Formula & Symmetry & System & Method & Remark & Result & lab value \\
\hline
AlN & F-43m & (110) surface, 10.9 Å film & WC & - & electron affinity 3.05 eV & AlN (wurtzite, P63mc): electron affinity 1.9 eV (298 K) \\
(11-20)-oriented AlGa2AsSb2 surface & No. 156 & 4.2 Å thin film & DFT-r2SCAN & - & E_surf 0.47 J/m^2 & - \\
(010)-oriented Mo3W2Nb surface & No. 38 & 6.8 Å thin film & DFT-PBE & - & average nearest-neighbor distance ⟨dNN⟩ 2.707 Å; height difference between the highest and lowest nuclei in the film 4.519 Å; shortest interatomic distance 2.676 Å & - \\
(110)-oriented B1 lead selenide surface & - & 13.1 Å thin film & LAK & - & IP 4.90 eV & - \\
MoSi2-type Al2Fe & No. 139 & - & PET-OMAD-S+D3(BJ) (machine-learned potential) & - & volume 12.0 Å^3/atom & - \\
Sn2ZnNi & No. 164 & Ag dopant on a Zn site, 11.1% Ag-doped, under -2% (0001) epitaxial strain & DFT-PBE & - & lattice parameter a 4.156 Å; unit-cell edge length c 5.187 Å; mean dopant-site bond length (CN = 8) 2.814 Å; relative change in volume per atom 0.922 % & - \\
Ge8SnSi & No. 8 & - & DFT-r2SCAN & - & highest zone-center phonon frequency of the computed cell 383.3 cm^-1; alloy formation enthalpy from the Imm2 parent compounds Ge4Si and Ge4Sn 5.595 meV per atom & - \\
Si4GeSn3 & P2 & - & DFT-PBEsol & - & near-Fermi-level density of states (DOS, window half-width ≈ 0.4 eV) 0.082 states/eV per atom; isotropic shear modulus μ (Hill approximation) 38.44 GPa; VRH-averaged elastic modulus E 96.34 GPa & - \\
(110)-oriented zincblende gallium antimonide surface & - & 13.2 Å thin film & DFT-PBE & - & electron affinity 4.08 eV & electron affinity 4.06 eV (single crystal, (110) face, photoelectric threshold minus gap) \\
Pt3Te5Se & No. 146 & neutral Te-site vacancy (site 2 of 3), relative to the pure elements, supercell of 36 atoms & MACE-MPA-0 (machine-learned potential) & - & E_form 1.62 eV & - \\
HfSSe & No. 156 & neutral S on the Se site, in-plane strain: +1% biaxial, plane: (0001), cell size: 27 atoms, μi = μi(pure element) & DFT-PBE & doubtful: it includes the strain energy of another functional's geometry & E_form -0.45 eV & - \\
(001)-oriented epsilon-iron monosilicide surface & No. 198 & 11.1 Å thin film & PET-OMat-S (machine-learned potential) & - & E_surf 2.22 J/m^2 & - \\
InGaSSe & R3m & sheet, 1 layer & PET-OMat-S+D3(BJ) (machine-learned potential) & - & heat of formation -0.48 eV per atom & - \\
CdGeN2 & P3m1 & (11-20) surface, 4.9 Å film & DFT-PBEsol & - & electron affinity 5.08 eV & - \\
Hf3Zr2S3Se7 & P3m1 & neutral Se-on-S antisite (site 3 of 3), 45-atom cell, from the pure elements & rVV10 & - & E_form 0.62 eV & - \\
Ti2BC & - & (100) film, about 9 Å thick (on the ordered crystal's own axes), with Hf for the outermost Ti & DFT-r2SCAN & - & vacuum work function 3.23 eV & - \\
Sc2AlN3 & Cmcm & (001) surface, 6.5 Å film & LAK & - & electron affinity 2.36 eV & - \\
In3Ga3Se5Te & Cm & sheet, 2 layers & r2SCAN+D3(BJ) & - & average nearest-neighbor distance ⟨dNN⟩ 2.522 Å; height difference Δz between the highest and lowest atoms 13.66 Å; avg. interlayer spacing 8.360 Å & - \\
Hf2SSe3 & No. 6 & two-dimensional crystal, 2L & DFT (LDA) & - & conduction-band effective mass 0.33 m_e & - \\
(100)-oriented matlockite-type BaFI surface & - & 9.2 Å thin film & PBE+D3(BJ) & - & IP 5.19 eV & - \\
Li & Im-3m & - & DFT-PBE & - & volume 20.3 Å^3/atom & volume 21.05 Å³/atom (20 K, diffraction) \\
delta-TiH2 & Fm-3m & (110) surface, 10.8 Å film & AM05 & doubtful: it includes the strain energy of another functional's geometry & E_surf 1.88 J/m^2 & - \\
GaIn5Sb5As & No. 8 & - & DFT-PBEsol & - & alloy formation enthalpy from the Cm parent compounds In5GaAs6 and In5GaSb6 18.96 meV per atom & - \\
CaCu5-type Ni5Y & - & - & DFT (LDA) & - & volume 12.6 Å^3/atom & volume 13.65 Å³/atom (diffraction) \\